Compound, Space group, System, Functional, Remark, Result, measured
B₂NP, I-42d, biaxially strained by +0.5% in the (110) plane, rVV10, -, hole effective mass m_h* harmonically averaged over directions 0.879 m0, -
zircon-type yttrium vanadate, -, -, PET-OMAD-S (machine-learned potential), -, volume per atom 13.1 A^3/atom, volume 13.28 Å³/atom (diffraction)
wurtzite boron nitride, -, shear strain of +4.5% between the [1-100] and [0001] directions, PBEsol on HSE06 bands + spin-orbit coupling, -, electron mobility averaged over all directions at 300 K 2489 cm²/Vs; hole mobility μ_h at 300 K (averaged over directions) 818.0 cm²/Vs, "unstrained BN (cubic, F-43m): electron mobility 200 cm²/(V s) (300 K), hole mobility 500 cm²/(V s) (300 K)"
TiAl3-type Ga₃Ta, -, lattice parameters set to TaAl₃ values, vdW-DF, -, DOS near E_F (about ±0.2 eV) 0.236 states/eV per atom, -
AsGa₂P, R-3m, lattice parameters set to Al₂PAs values, MACE-MPA-0 (machine-learned potential), -, incompressibility 106 GPa, -
AlGa₂P₃, P3m1, -, PET-OMAD-S (machine-learned potential), -, formation energy per atom -0.46 eV/atom, -
hcp rhenium, P6₃/mmc, biaxially strained by -1.2% in the (0001) plane, PET-MAD-S 1.6 (machine-learned potential), -, elastic strain energy 7.009 meV per atom; average of the two in-plane principal stresses (tension taken as positive) -6.426 GPa, -
Cd₂SSe, P-4m2, +2% strain applied along the [001] axis, PBEsol, without LO-TO splitting, highest phonon wavenumber at q = 0 (without LO–TO splitting) 251 1/cm, -